Calculated properties

Within SCAN, ZrGa3 [I4/mmm] is found to have a cell volume per atom of 17 A^3/atom. Measurements on it find a volume of 17.21 Å³/atom (diffraction).